DFT results

Calculations on orthorhombic Zn3MgO4 (#38) with HSE06@PBE yield a theoretical minimum direct energy gap of 3.108 eV. In the lab, Zn3MgO4 (alloy, P63mc) shows a band gap of 3.83 eV (film, optical absorption).
With HSE06@PBE, we obtain for the (010) face of monoclinic zirconium oxide (#14) (5.2 Å film) a theoretical minimum direct energy gap of 3.655 eV. In the lab, bulk ZrO2 (monoclinic, P21/c) shows a smallest direct gap of 5.3 eV (electron energy loss spectroscopy).
Calculations on the (010) face of orthorhombic bismuth selenide iodide (#62) (4.2 Å film) with DFT-HSE06 yield a theoretical minimum direct energy gap of 2.813 eV. In the lab, BiSeI (Pnma) shows a smallest direct gap of 1.39 eV (film, room-temperature photoluminescence peak).
Calculations on wurtzite ZnO (P63mc) with PBE0@PBE yield a theoretical minimum direct energy gap of 3.185 eV. When ZnO (P63mc) is measured, the band gap is 3.37 eV (wurtzite).
With HSE06@PBE, we obtain for the (100) face of tetragonal Ga2S2Te (#109) (14.5 Å film) a theoretical minimum direct energy gap of 2.717 eV.
Calculations on the (11-20) face of rhombohedral LaCsNF (#160) (5.8 Å film) with PBE0@PBE yield a theoretical minimum direct energy gap of 2.095 eV.
Calculations on rhombohedral bismuth antimonide (#160) with rSCAN (remark: doubtful: the gap is so narrow that the bands may be crossed or inverted) yield a theoretical minimum direct energy gap of 0.443 eV.
With HSE06@PBE, we obtain for tetragonal InAlN2 (#123) a theoretical minimum direct energy gap of 3.593 eV. Experiment gives Al0.5In0.5N (alloy, wurtzite, P63mc) an optical gap of 2.56 eV (film, sputtered on sapphire, degenerate n-type 10^20-10^21 cm-3, Burstein-Moss shifted).
With DFT-HSE06, we obtain for CdPSe3 (R-3) a theoretical minimum direct energy gap of 2.312 eV.
With DFT-HSE06, we obtain for the (110) face of chalcopyrite cadmium germanium diarsenide (6.4 Å film) a theoretical minimum direct energy gap of 1.066 eV. Experimentally, bulk CdGeAs2 (I-42d) has a band gap of 0.53 eV.
Calculations on the (11-20) face of hexagonal Mg2PCl (#187) (9.0 Å film) with PBE0@PBE yield a theoretical minimum direct energy gap of 3.368 eV.
Calculations on a 2D sheet of rhombohedral Zn2PI (#160) (3 layers) with HSE06+D3(BJ) yield a theoretical minimum direct energy gap of 1.843 eV.
Calculations on the (10-10) face of wurtzite aluminium phosphide (16.7 Å film) with DFT-r2SCAN yield a theoretical minimum direct energy gap of 2.304 eV. In the lab, bulk AlP (F-43m) shows a smallest direct gap of 3.6 eV (298 K).
Calculations on a 2D sheet of Ge4H (with Cl for the outermost H) with revPBE+D3(BJ) (remark: doubtful: the gap is so narrow that the bands may be crossed or inverted) yield a theoretical minimum direct energy gap of 0.036 eV.
Calculations on a (0001) film of Ba3GaN3 (about 8 Å thick (on the ordered crystal's own axes), with Sc for the outermost Ga) with DFT-HSE06 yield a theoretical minimum direct energy gap of 1.438 eV.
Calculations on a sheet of TiPI (P3m1) (1 layer) with DFT (LDA) yield a theoretical minimum direct energy gap of 0.835 eV.
With DFT-PBEsol, we obtain for the (11-20) surface of Li2ClBr (P3m1) (16.0 Å film) a theoretical minimum direct energy gap of 5.161 eV.
With DFT-HSE06, we obtain for the (11-20) face of trigonal Zn2BeSSe2 (#156) (9.5 Å film) a theoretical minimum direct energy gap of 3.441 eV.
With PBE+D3(BJ), we obtain for the (110) face of nantokite (cuprous chloride) (13.4 Å film) (remark: doubtful: the cells may differ in a second way, such as a distortion that only some of them made, so their differences needn't come from the stated change) a theoretical minimum direct energy gap of 1.037 eV. In the lab, bulk CuCl (F-43m) shows a band gap of 3.4 eV (direct).
Calculations on the (001) face of monoclinic zinc tungsten oxide (9.8 Å film) with HSE06@PBE yield a theoretical minimum direct energy gap of 4.920 eV.
Calculations on a 2D sheet of monoclinic MoWS2Se2 (#6) (2 layers) with DFT (LDA) yield a theoretical minimum direct energy gap of 0.943 eV. In the lab, MoWS2Se2 (alloy, P63/mmc) shows an optical gap of 1.74 eV (nanostructure, UV-Vis absorbance).
Calculations on rhombohedral B2AsSb (#160) with DFT-HSE06 yield a theoretical minimum direct energy gap of 2.419 eV.
Calculations on InGaAl2N4 (P3m1) with HSE06@PBE yield a theoretical minimum direct energy gap of 2.315 eV.
Calculations on hexagonal indium(II) sulfide (#194) with revPBE+D3(BJ) yield a theoretical minimum direct energy gap of 0.855 eV. Measurements on InS (orthorhombic, Pnnm) find a smallest direct gap of 2.58 eV (single crystal, 10 K, optical absorption).
With DFT-PBE, we obtain for tetragonal GaIn2P3 (#119) a theoretical minimum direct energy gap of 0.623 eV.
With PBE0@PBE, we obtain for the (010) face of orthorhombic tantalum(V) oxide (#65) (19.4 Å film) a theoretical minimum direct energy gap of 4.504 eV. When bulk Ta2O5 (Amm2) is measured, the band gap is 4.0 eV (powder, diffuse reflectance).
With DFT-PBEsol, we obtain for rhombohedral AlIn4P5 (#160) a theoretical minimum direct energy gap of 0.891 eV. When Al0.2In0.8P (P63mc) is measured, the band gap is 1.8 eV (nanostructure, 300 K, broad cathodoluminescence peak assigned to the shell).
With HSE06@PBE, we obtain for orthorhombic Cd3Se2S (#36) a theoretical minimum direct energy gap of 1.603 eV.
With PBE0, we obtain for a 2D sheet of trigonal In2SeS (#164) (2 layers) a theoretical minimum direct energy gap of 2.683 eV.
With PW91+SOC, we obtain for the (110) surface of zinc-blende SiGe (F-43m) (11.8 Å film, hydrogen-capped) a theoretical minimum direct energy gap of 0.975 eV.
With DFT-HSE06, we obtain for the (010) face of monoclinic hafnium titanate (#7) (15.8 Å film) (remark: doubtful: the cells may differ in a second way, such as a distortion that only some of them made, so their differences needn't come from the stated change) a theoretical minimum direct energy gap of 5.043 eV.
Calculations on tetragonal cadmium(II) chloride (#115) with HSE06@PBE yield a theoretical minimum direct energy gap of 4.252 eV. In the lab, CdCl2 (R-3m) shows a band gap of 6.4 eV (single crystal, near-normal-incidence reflectance).